DFT results

Calculations on BiSeI [#62] with r2SCAN, of the electrons alone yield an optical anisotropy Δn of 0.636 and an index of refraction (n) of 3.043.

With r2SCAN, of the electrons alone, at long wavelengths, we obtain for KBeBO$_{3}$ [#4] an optical anisotropy Δn of 0.062 and an index of refraction (n) of 1.584.

Calculations on LiAl2Se3I [Cm] with r2SCAN, of the electrons alone, at long wavelengths yield an optical anisotropy Δn of 0.082 and an index of refraction (n) of 2.143.

Calculations on BiTeCl [#62] with r2SCAN, of the electrons alone, at long wavelengths yield an optical anisotropy Δn of 0.532 and an index of refraction (n) of 3.131.

Calculations on Li$_{2}$SnTe$_{2}$ [#164] with r2SCAN, of the electrons alone, at long wavelengths yield an optical anisotropy Δn of 0.848 and an index of refraction (n) of 3.440.

Calculations on InTeCl [#58] with r2SCAN, of the electrons alone, at long wavelengths yield an optical anisotropy Δn of 0.460 and an index of refraction (n) of 2.406.

With r2SCAN, of the electrons alone, at long wavelengths, we obtain for PbGeS$_{3}$ [#9] an optical anisotropy Δn of 0.264 and an index of refraction (n) of 2.493.

With r2SCAN, of the electrons alone, we obtain for K$_{2}$TlInTe$_{4}$ [#121] an optical anisotropy Δn of 0.594 and an index of refraction (n) of 2.872.

With r2SCAN, of the electrons alone, at long wavelengths, we obtain for sodium tin bromide [P63] an optical anisotropy Δn of 0.037 and an index of refraction (n) of 2.083.

Calculations on LiVO3 [R3c] with r2SCAN, of the electrons alone, at long wavelengths yield an optical anisotropy Δn of 0.284 and an index of refraction (n) of 2.353.

With r2SCAN, of the electrons alone, at long wavelengths, we obtain for KSb4O6Br [P6/mmm] an optical anisotropy Δn of 0.334 and an index of refraction (n) of 1.939.

With r2SCAN, of the electrons alone, at long wavelengths, we obtain for CsSn$_{2}$Br$_{5}$ [#46] an optical anisotropy Δn of 0.277 and an index of refraction (n) of 2.099.

Calculations on Sr$_{3}$Cd$_{3}$Sb$_{4}$ [#220] with r2SCAN, of the electrons alone, at long wavelengths yield an optical anisotropy Δn of 0.000 and an index of refraction (n) of 4.115.

Calculations on RhSi$_{3}$As$_{3}$ [#8] with r2SCAN, of the electrons alone yield an optical anisotropy Δn of 0.299 and an index of refraction (n) of 4.120.

Calculations on Tc$_{6}$Sn$_{2}$Sb$_{3}$As$_{9}$ [#5] with r2SCAN, of the electrons alone, at long wavelengths yield an optical anisotropy Δn of 0.073 and an index of refraction (n) of 4.945.

With r2SCAN, of the electrons alone, we obtain for HfSe$_{2}$I$_{2}$ [#12] an optical anisotropy Δn of 0.426 and an index of refraction (n) of 2.428.

With r2SCAN, of the electrons alone, we obtain for CsTlTe$_{2}$ [#119] an optical anisotropy Δn of 0.116 and an index of refraction (n) of 2.875.

With HSE06, of the electrons alone, at long wavelengths, we obtain for TlBF$_{4}$ [#141] an optical anisotropy Δn of 0.005 and an index of refraction (n) of 1.473.

With HSE06, of the electrons alone, at long wavelengths, we obtain for AsO$_{2}$ [#62] an optical anisotropy Δn of 0.107 and an index of refraction (n) of 1.767.

With r2SCAN, of the electrons alone, at long wavelengths, we obtain for NaPb$_{2}$Br$_{5}$ [#15] an optical anisotropy Δn of 0.060 and an index of refraction (n) of 2.219.

Calculations on AlVO$_{4}$ [#12] with r2SCAN, of the electrons alone, at long wavelengths yield an optical anisotropy Δn of 0.305 and an index of refraction (n) of 2.179.

Calculations on Li$_{2}$Si$_{6}$O$_{13}$ [#39] with r2SCAN, of the electrons alone, at long wavelengths yield an optical anisotropy Δn of 0.020 and an index of refraction (n) of 1.526.

Calculations on Ge2TeI2 [R-3m] with r2SCAN, of the electrons alone, at long wavelengths yield an optical anisotropy Δn of 1.277 and an index of refraction (n) of 3.748.

With r2SCAN, of the electrons alone, we obtain for TaNbO$_{5}$ [#8] an optical anisotropy Δn of 0.164 and an index of refraction (n) of 2.170.

With r2SCAN, of the electrons alone, we obtain for LuSBr [Pmmn] an optical anisotropy Δn of 0.274 and an index of refraction (n) of 2.079.

Calculations on TlBaInF$_{6}$ [#216] with HSE06, of the electrons alone, at long wavelengths yield an optical anisotropy Δn of 0.000 and an index of refraction (n) of 1.580.

With r2SCAN, of the electrons alone, at long wavelengths, we obtain for CdSiP$_{2}$ [#26] an optical anisotropy Δn of 0.106 and an index of refraction (n) of 3.069. Measurements on CdSiP2 (I-42d) find a size of the birefringence of 0.05 (at 1060 nm, optically negative) and a refractive index of 3.414 (at 632.8 nm, in the basal plane, 300 K).

Calculations on Tl$_{2}$Sn$_{2}$Te$_{3}$ [#12] with r2SCAN, of the electrons alone, at long wavelengths yield an optical anisotropy Δn of 0.974 and an index of refraction (n) of 4.690.

With r2SCAN, of the electrons alone, at long wavelengths, we obtain for Pb$_{2}$Ru(CN)$_{6}$ [#147] an optical anisotropy Δn of 0.088 and an index of refraction (n) of 1.987.

Calculations on AcGaO3 [Cm] with r2SCAN, of the electrons alone, at long wavelengths yield an optical anisotropy Δn of 0.095 and an index of refraction (n) of 1.982.

With r2SCAN, of the electrons alone, at long wavelengths, we obtain for Cs$_{2}$ZnF$_{4}$ [#139] an optical anisotropy Δn of 0.006 and an index of refraction (n) of 1.569.

With r2SCAN, of the electrons alone, at long wavelengths, we obtain for SbSeI [#62] an optical anisotropy Δn of 0.918 and an index of refraction (n) of 3.130.